Calculated properties

With HSE, we obtain for NdMnO4 (I4_1/amd) (remark: 4f levels left out) a calculated band gap of 3.22 eV.

With G0W0 from r2SCAN, we obtain for AsSe2 (C2) a calculated band gap by G0W0 of 1.22 eV.

Calculations on WSi15C16 (I-43m) with r2SCANh yield a magnetic moment of 0.00 μB per atom.

With r2SCAN+rVV10, we obtain for YAgCd2 (Cmcm) a calculated band gap of 0.00 eV.

Calculations on HfTiInC (P-3m1) with r²SCAN yield a formation energy of -0.78 eV per atom.

With r²SCAN, we obtain for HfMnGe (P-62m) a shear modulus of 82 GPa and a Young's modulus of 202 GPa.

With r²SCAN, we obtain for a (100)-oriented surface of MnNi5P (P4/mmm) a surface energy of 2.22 J/m².

With r²SCAN, we obtain for a (10-10)-oriented surface of Ag2GaAlO4 (P-3m1) (remark: with the H2O split) an adsorption energy of H2O on a metal or metalloid ion of -0.93 eV and an adsorption energy of CO on a metal or metalloid ion less that of H2O of 0.54 eV.

With r²SCAN, we obtain for BaMg2Ge2 (I4/mmm) an energy of the cheapest swap of two unlike atoms of 1.98 eV.

With RPA, on RPBE's structures, we obtain for the (011) surface of MnP-type NiSi (Pnma) an adsorption energy of H in the RPA of -0.57 eV, an adsorption energy of CO in the RPA of -0.50 eV and an adsorption energy of H less that of CO in the RPA of -0.08 eV.

With RPBE, we obtain for a (100)-oriented surface of ScHf3N4 (Pm-3m) an adsorption energy of H by RPBE of -0.51 eV.

Experimentally, SrAl2O4 (P21) has an optical gap of 6.5 eV (onset of fundamental absorption in VUV spectra) and a band gap of 6.5 eV. Calculations on alpha-SrAl2O4 with HSE yield a calculated least direct gap of 6.09 eV and a calculated band gap with spin-orbit coupling of 6.02 eV.